{"compound": "monoclinic HfN4TiZr2", "space_group": "#8", "system": "1 + 1 superlattice", "method": "PET-OMat-S (machine-learned potential)", "cell volume per atom [Å³ per atom]": 11.5}
{"compound": "orthorhombic B2CoFe", "space_group": "#31", "method": "MACE-MPA-0 (machine-learned potential)", "cell volume per atom [Å³ per atom]": 7.7}
{"compound": "trigonal GeSi6Sn", "space_group": "#156", "system": "1 + 1 superlattice", "method": "PET-MAD-S 1.6 (machine-learned potential)", "cell volume per atom [Å³ per atom]": 22.1}
{"compound": "anatase O2Ti", "space_group": "#141", "method": "DFT (LDA)", "cell volume per atom [Å³ per atom]": 11.0, "expt.": "volume = 11.17 Å³/atom (diffraction)"}
{"compound": "tetragonal N2TiZr", "space_group": "#129", "system": "4 + 4 superlattice", "method": "MACE-MPA-0 (machine-learned potential)", "cell volume per atom [Å³ per atom]": 11.1}
{"compound": "BaPbTi2O6", "space_group": "Pmc21", "system": "2 + 2 superlattice", "method": "DFT-PBEsol", "cell volume per atom [Å³ per atom]": 12.6}
{"compound": "orthorhombic PtSi2Ti", "space_group": "#31", "method": "PET-OMAD-S (machine-learned potential)", "cell volume per atom [Å³ per atom]": 15.1}
{"compound": "hexagonal CuLiSb", "space_group": "#186", "method": "DFT-PBEsol", "cell volume per atom [Å³ per atom]": 17.4}
{"compound": "monoclinic AsBi2Ga4P", "space_group": "#8", "method": "DFT-PBEsol", "cell volume per atom [Å³ per atom]": 26.3}
{"compound": "tetragonal PtYZn", "space_group": "#107", "method": "PET-OMAD-S (machine-learned potential)", "cell volume per atom [Å³ per atom]": 18.6}
{"compound": "orthorhombic Co2CuGe2", "space_group": "#51", "method": "DFT-PBE", "cell volume per atom [Å³ per atom]": 13.0}
{"compound": "orthorhombic Co2Rh2Ru2TaTi", "space_group": "#47", "system": "1 + 1 superlattice", "method": "DFT-PBEsol", "cell volume per atom [Å³ per atom]": 13.1}